DFT results

crystal	symmetry	system	method	remark	result	measured
tetragonal RuIn3	P4_2/mnm	(110) biaxial strain, ε = -1.2%	PET-OMat-S (machine-learned potential)	-	mean lattice thermal conductivity at 300 K 3.431 W/(m K); lattice thermal conductivity across the c axis at 300 K 3.675 W/(m K); lattice thermal conductivity along the c axis at 300 K 2.943 W/(m K); mean lattice thermal conductivity at 300 K with a single isotope of each element 3.443 W/(m K)	unstrained RuIn3 (P42/mnm): thermal conductivity 2 W/(m K) (polycrystal, 290 K, steady state); unstrained RuIn3 (P42/mnm): thermal conductivity 5.5 W/(m K) (300 K, less the electrons' part, lattice part)
trigonal GaAl2P2As	P3m1	uniaxial [11-20] strain of +2%	PET-OMAD-S (machine-learned potential)	-	mean lattice thermal conductivity at 300 K 34.60 W/(m K); lattice thermal conductivity across the c axis at 300 K 38.69 W/(m K); lattice thermal conductivity along the c axis at 300 K 26.44 W/(m K); mean lattice thermal conductivity at 300 K with a single isotope of each element 35.04 W/(m K)	-
wurtzite CdSe	-	-	r2SCAN meta-GGA	-	mean lattice thermal conductivity at 300 K 8.234 W/(m K); lattice thermal conductivity across the c axis at 300 K 8.106 W/(m K); lattice thermal conductivity along the c axis at 300 K 8.489 W/(m K); mean lattice thermal conductivity at 300 K with a single isotope of each element 8.451 W/(m K)	thermal conductivity 6.2 W/(m K) (wurtzite, single crystal), thermal conductivity 6.2 W/(m K) (hexagonal, point group 6mm, single crystal, in the basal plane, 293 K), thermal conductivity 6.9 W/(m K) (hexagonal, point group 6mm, single crystal, along c, 293 K)
orthorhombic SnSSe	I2_12_12_1	-	r2SCAN meta-GGA	doubtful	mean lattice thermal conductivity at 300 K 1.569 W/(m K); mean lattice thermal conductivity at 300 K with a single isotope of each element 1.594 W/(m K)	-
ZnHfN2	P3m1	-	r2SCAN meta-GGA	-	mean lattice thermal conductivity at 300 K 10.03 W/(m K); lattice thermal conductivity across the c axis at 300 K 10.71 W/(m K); lattice thermal conductivity along the c axis at 300 K 8.672 W/(m K); mean lattice thermal conductivity at 300 K with a single isotope of each element 10.18 W/(m K)	-
tetragonal ordered CdS0.5Se0.5	I-42d	-	PET-OMat-S (machine-learned potential)	-	mean lattice thermal conductivity at 300 K 10.18 W/(m K); lattice thermal conductivity across the c axis at 300 K 9.982 W/(m K); lattice thermal conductivity along the c axis at 300 K 10.57 W/(m K); mean lattice thermal conductivity at 300 K with a single isotope of each element 10.48 W/(m K)	-
Zn2SSe	P3m1	-	r2SCAN meta-GGA	-	mean lattice thermal conductivity at 300 K 16.86 W/(m K); lattice thermal conductivity across the c axis at 300 K 17.50 W/(m K); lattice thermal conductivity along the c axis at 300 K 15.58 W/(m K); mean lattice thermal conductivity at 300 K with a single isotope of each element 17.76 W/(m K)	-
orthorhombic SnSi2C3	Imm2	-	r2SCAN meta-GGA	-	mean lattice thermal conductivity at 300 K 133.2 W/(m K); mean lattice thermal conductivity at 300 K with a single isotope of each element 158.5 W/(m K)	-
orthorhombic BeZnSeTe	Pmm2	uniaxial [001] strain of +3.6%	r2SCAN meta-GGA	-	mean lattice thermal conductivity at 300 K 16.38 W/(m K); mean lattice thermal conductivity at 300 K with a single isotope of each element 17.57 W/(m K)	-
GeSi2	I-4m2	-2% biaxial strain in the (001) plane	PET-MAD-S 1.6 (machine-learned potential)	-	mean lattice thermal conductivity at 300 K 81.15 W/(m K); lattice thermal conductivity across the c axis at 300 K 87.71 W/(m K); mean lattice thermal conductivity at 300 K with a single isotope of each element 92.41 W/(m K)	-
zircon ScVO4	-	-	PET-MAD-S 1.6 (machine-learned potential)	-	mean lattice thermal conductivity at 300 K 4.385 W/(m K); lattice thermal conductivity across the c axis at 300 K 4.229 W/(m K); lattice thermal conductivity along the c axis at 300 K 4.696 W/(m K); mean lattice thermal conductivity at 300 K with a single isotope of each element 4.390 W/(m K)	-
hexagonal ordered HgS0.5Se0.5	P6_3mc	-	GGA-PBEsol	doubtful: two programs disagree under PBEsol	mean lattice thermal conductivity at 300 K 0.824 W/(m K); lattice thermal conductivity across the c axis at 300 K 0.825 W/(m K); lattice thermal conductivity along the c axis at 300 K 0.823 W/(m K); mean lattice thermal conductivity at 300 K with a single isotope of each element 0.827 W/(m K)	-